crystal; space group; case; functional; remark; result; measured
BFO; R3m; -; r²SCAN; -; "density of states within about 0.2 eV of the Fermi level 0.354 states/eV per atom; spin polarisation near the Fermi level -41.89 %; largest spin moment on one atom 3.803 μB"; BiFeO3 (perovskite, R3c): ordered moment 3.7 μB (for Fe, neutron diffraction)
CrMoN2; P-3m1; -; PET-OMat-S (machine-learned potential); without LO-TO splitting; highest zone-center phonon 602 cm-1; -
TiNbGeSi3; C2; uniaxial strain ∥ [100]: -1%; PBEsol; -; "longest distance from Si to its first shell of neighbours 3.279 Å; mean transverse strain 0.163 %"; -
indium(III) nitride; -; -; rev-vdW-DF2; -; "shear modulus (Hill average) 50.55 GPa; Young's modulus (Hill average) 133.5 GPa; elastic constant C11 197.4 GPa; elastic constant C12 97.27 GPa; elastic constant C13 78.34 GPa; elastic constant C33 211.1 GPa"; "C12 104 GPa (298 K); InN (P63mc): C11 225 GPa (film, grazing-incidence inelastic x-ray scattering), C13 108 GPa (film, grazing-incidence inelastic x-ray scattering), C33 265 GPa (film, grazing-incidence inelastic x-ray scattering)"
manganese dichloride; -; two-dimensional (2D) nanosheet; HSE03; not the ground state; ionization potential 7.52 eV; -
HfSi3O8; C2/m; +2.25% [010]/[100] shear strain; PBEsol; -; "energy relative to the unstrained cell 2.540 meV/atom; shear stress 4.123 GPa"; -
Co3NiSi8 (cobalt nickel silicide); I4/mmm; +2% (001) biaxial strain; PBEsol; -; density of states within about 0.4 eV of the Fermi level 0.282 states/eV per atom; -
ruthenium oxide; P42/mnm; -; LDA; -; density of states within about 0.2 eV of the Fermi level 0.568 states/eV per atom; -
TaTi2NbO8 (tantalum titanium niobium oxide); Pmmm; -; BLYP; -; "density of states within about 0.4 eV of the Fermi level 0.553 states/eV per atom; spin polarisation near the Fermi level 27.06 %; largest spin moment on one atom 0.352 μB"; -
BAlAsSb; R3m; -; r²SCAN; -; electron effective mass 0.33 m_e; -
TaOS; Pmn21; -; MACE-MPA-0 (machine-learned potential); -; volume 15.7 Å³/atom; -
boron arsenide; P63/mmc; -3% (0001) biaxial strain; rev-vdW-DF2; -; "lattice constant a 3.287 Å; lattice constant c 7.317 Å; density 4.158 g/cm³; mean distance to the nearest neighbour 1.898 Å; shortest distance from B to its first shell of neighbours 1.898 Å; longest distance from B to its first shell of neighbours 1.898 Å"; unstrained BAs (zincblende, F-43m): density 5.22 g/cm³ (300 K)
fluorite-type platinum dialuminide; -; +2% (001) biaxial strain, out-of-plane dimension fixed; PBE; without LO-TO splitting; highest zone-center phonon 275 cm-1; -
W2Se3Te; C2/m; -; rVV10; -; energy relative to the Imm2 order with 36% unlike pairs 0.314 meV/atom; -
CsPbBr2I; Pmmm; -; PET-MAD-S 1.6 (machine-learned potential); -; volume 44.7 Å³/atom; -
Ga2TeSe; R3m; -; SCAN; -; computed band gap 0.60 eV; GaTe0.5Se0.5 (alloy, monoclinic, C2/m): band gap 1.8 eV (nanostructure, photoluminescence)
SnGeSi6; P-42m; P = 1.5 GPa; PBE; -; volume 22.1 Å³/atom; -
Sc2Sb2SeS3Te2; -; two-dimensional (2D) nanosheet; PBE; doubtful; ionization potential 6.07 eV; -
SbGaS3; R3c; P = 0.5 GPa; PBE0@PBE; -; computed smallest direct gap 2.098 eV; -
manganese tetraboride; Immm; ferromagnetic order; LDA; -; magnetic moment 0.10 μB/atom; -
Mn-Fe-Co-Ni compound MnFe2Co4Ni5; Pmmm; ε = +3.6% along [001], all other strain components zero; PBEsol; -; computed band gap 0.00 eV; -
ScIn2P2As; P-6m2; at 4.5 GPa; PBE; -; density of states within about 0.2 eV of the Fermi level 0.225 states/eV per atom; -
TaNbP2; Imm2; -; PBE; without LO-TO splitting; highest zone-center phonon 392 cm-1; -
TiYAl2O6 (titanium yttrium aluminum oxide); Imm2; -; PBE; -; volume 10.0 Å³/atom; -
aluminium oxide; Pnma; -; PBE; -; electron effective mass 0.35 m_e; -
HfNb2VC4 (hafnium niobium vanadium carbide); R3m; +0.5% (0001) biaxial strain; PBE; -; "density of states within about 0.2 eV of the Fermi level 0.425 states/eV per atom; energy relative to the unstrained cell 0.961 meV/atom; mean in-plane stress, positive in tension 2.778 GPa"; -
Sr2ZrSnO6 (strontium zirconium tin oxide); P4/mmm; P = 4 GPa; LDA; -; "lattice constant a 5.694 Å; lattice constant c 4.054 Å; density 6.080 g/cm³; mean distance to the nearest neighbour 2.177 Å; mean distance from the Zr site to its 6 nearest neighbours 2.027 Å"; -
Fe-Co-Ni compound FeCoNi; P3m1; -; PBEsol; -; "Drude plasma energy (along c) 5.176 eV; resistivity times mean free path, ρλ (mean over directions) 6.566 10⁻¹⁶ Ω m²; resistivity times mean free path, ρλ (in the basal plane) 5.829 10⁻¹⁶ Ω m²; resistivity times mean free path, ρλ (along c) 8.784 10⁻¹⁶ Ω m²"; -
Cd4S3Te; Cm; -; PBEsol; -; electron effective mass 0.09 m_e; -
NBT; R3; uniaxial strain ∥ [0001]: +0.8%; r²SCAN; -; "lattice constant a 5.456 Å; lattice constant c 13.75 Å; density 5.953 g/cm³; mean distance to the nearest neighbour 1.963 Å; shortest distance from Na to its first shell of neighbours 2.449 Å; longest distance from Na to its first shell of neighbours 2.497 Å"; unstrained Na0.5Bi0.5TiO3 (alloy, rhombohedral perovskite, R3c): density 6.01 g/cm³ (ceramic, X-ray density, powder XRD Rietveld)
Al2SeS; -; two-dimensional (2D) nanosheet; PBEsol; -; ionization potential 6.06 eV; -
BiP6; C2/m; +0.5% uniaxial strain along [001]; PET-OMat-S (machine-learned potential); -; volume 20.0 Å³/atom; -